We ran PBE on a chlorine substitutional on sulfur (ClS) in Sr4SSe3 (space group R-3m, No. 166) (substituted fraction x = 1/4) and found that its calculated widest gap near the Fermi level is 2.625 eV and its calculated gap between filled and empty levels is 0.000 eV.
We ran HSE06 on a sulfur substitutional on arsenic (SAs) (site 5 of 6) in Ga2AlAs3 (space group Cm, No. 8) (8.33% S substitution) and found that its calculated widest gap near the Fermi level is 1.045 eV and its calculated gap between filled and empty levels is 0.000 eV.
We ran optB86b-vdW on a cadmium substitutional on antimony (CdSb) (site 5 of 5) in BiSb5Se3Te6 (space group P1, No. 1) (substituted fraction x = 1/10) and found that its calculated widest gap near the Fermi level is 0.296 eV and its calculated gap between filled and empty levels is 0.000 eV.
When a neutral S vacancy (next to 3 Bi) in a sheet of SnBiSbS4 (28-atom cell) is calculated with PBE0@PBE (remark: doubtful), the calculated widest gap near the Fermi level is 1.026 eV.
When HfS3 (space group P2_1/m, No. 11) (+1.5% biaxial strain in the (001) plane) is calculated with PBE+D3(BJ), the calculated widest gap near the Fermi level is 1.181 eV and the calculated gap between filled and empty levels is 1.181 eV. In the lab, unstrained HfS3 (ZrSe3 type, P21/m) shows an optical gap of 2.8 eV (optical absorption).
We ran r²SCAN on an arsenic substitutional on selenium (AsSe) (6-fold site) in a sheet of Sb4SSe2Te3 (substituted fraction x = 1/4) and found that its calculated widest gap near the Fermi level is 0.565 eV and its calculated gap between filled and empty levels is 0.000 eV.
We ran vdW-DF-cx on a neutral tellurium vacancy (VTe) in ZnHgSeTe (space group Pmm2, No. 25) (32-atom supercell at +0.5% (100) epitaxial strain, {100} in tetragonal indexing) and found that its calculated widest gap near the Fermi level is 0.646 eV and its calculated gap between filled and empty levels is 0.646 eV.
When monoclinic HfO2 (space group P2_1/c, No. 14) is calculated with HSE06@PBE, the calculated widest gap near the Fermi level is 5.899 eV and the calculated gap between filled and empty levels is 5.899 eV. Experiment gives it a band gap of 6.0 eV (monoclinic, approximate).
When MgCd2Se3 (space group P2_1, No. 4) is calculated with HSE06, the calculated widest gap near the Fermi level is 2.197 eV and the calculated gap between filled and empty levels is 2.197 eV.
When Al2O3 (space group R-3) is calculated with r²SCAN, the calculated widest gap near the Fermi level is 6.920 eV and the calculated gap between filled and empty levels is 6.920 eV. As measured, Al2O3 (hR10, R-3c) has a band gap of 8.7 eV (ceramic, >99% purity).
When a neutral selenium-on-tin antisite (SeSn) (site 3 of 4) in Sn4S5Se3 (space group Pm, No. 6) (24-site supercell) is calculated with HSE06@PBE, the calculated widest gap near the Fermi level is 1.291 eV and the calculated gap between filled and empty levels is 1.291 eV. As measured, undoped SnS1.25Se0.75 (alloy, P-3m1) has an optical gap of 1.71 eV (300 K, piezoreflectance).
When GaAlO3 (space group Cm, No. 8) is calculated with PBE+D3(BJ), the calculated widest gap near the Fermi level is 2.934 eV and the calculated gap between filled and empty levels is 2.934 eV. When GaAlO3 (alloy, R-3c) is measured, the band gap is 6.45 eV (film, XPS energy-loss onset).
We ran PBE+D3 on a neutral silicon vacancy (VSi) in willemite-II Si3N4 (28-site supercell) and found that its calculated widest gap near the Fermi level is 3.382 eV and its calculated gap between filled and empty levels is 0.000 eV. When undoped Si3N4 (amorphous) is measured, the band gap is 5.0 eV (approximate value).
We ran r²SCAN on a neutral lead vacancy (VPb) (8-fold site) in Pb3ZrTi2O9 (space group Pm, No. 6) (30-site supercell) and found that its calculated widest gap near the Fermi level is 1.507 eV and its calculated gap between filled and empty levels is 1.229 eV.
When a neutral Se vacancy (site 2 of 2) in Cd6TeS3Se2 (space group Cm) (36-atom cell) is calculated with HSE03, the calculated widest gap near the Fermi level is 1.632 eV and the calculated gap between filled and empty levels is 1.632 eV.
When a calcium substitutional on lanthanum (CaLa) (next to 7 Br and 2 Cl) in LaBr2Cl (space group Pm, No. 6) (25% Ca substitution) is calculated with PBEsol0, the calculated widest gap near the Fermi level is 4.327 eV, the calculated gap between filled and empty levels is 1.068 eV, the net spin moment of the cell is 1 μB and the largest spin moment on one atom is 0.425 μB.
When Cd2SSe (space group P3m1, No. 156) is calculated with HSE06, the calculated widest gap near the Fermi level is 1.849 eV and the calculated gap between filled and empty levels is 1.849 eV.
When neutral copper in an interstitial position (Cu_i) in CuPt-ordered Ga2PAs (28-site supercell) is calculated with SCAN, the calculated widest gap near the Fermi level is 1.112 eV and the calculated gap between filled and empty levels is 0.000 eV. Measurements on undoped GaP0.5As0.5 (alloy, F-43m) find a band gap of 2.05 eV.
We ran PBE on Y2Sc2InN5 (space group C2/m) and found that its calculated widest gap near the Fermi level is 0.756 eV and its calculated gap between filled and empty levels is 0.756 eV.
We ran AM05 on As substituting for S in a sheet of GaS (under +1.2% of biaxial strain in its plane, 5.56% As) and found that its calculated widest gap near the Fermi level is 1.581 eV and its calculated gap between filled and empty levels is 0.115 eV.
When ZrSn3Se8 (space group P-3m1, No. 164) is calculated with HSE03, the calculated widest gap near the Fermi level is 0.628 eV and the calculated gap between filled and empty levels is 0.628 eV.
We ran r2SCAN+D3(BJ) on In3Al3AsSb5 (space group Pmm2, No. 25) and found that its calculated widest gap near the Fermi level is 0.784 eV and its calculated gap between filled and empty levels is 0.784 eV.
When a titanium substitutional on zirconium (TiZr) in anatase-type ZrO2 (substituted fraction x = 1/10) is calculated with PBEsol, the calculated widest gap near the Fermi level is 3.405 eV and the calculated gap between filled and empty levels is 3.405 eV. As measured, undoped ZrO2 (P21/c) has a band gap of 5.5 eV.
We ran r2SCAN+D3(BJ) on a neutral hafnium vacancy (Vac_Hf) (site 1 of 2) in Hf2TiVO8 (space group P1, No. 1) (36-site supercell) and found that its calculated widest gap near the Fermi level is 1.854 eV and its calculated gap between filled and empty levels is 1.854 eV.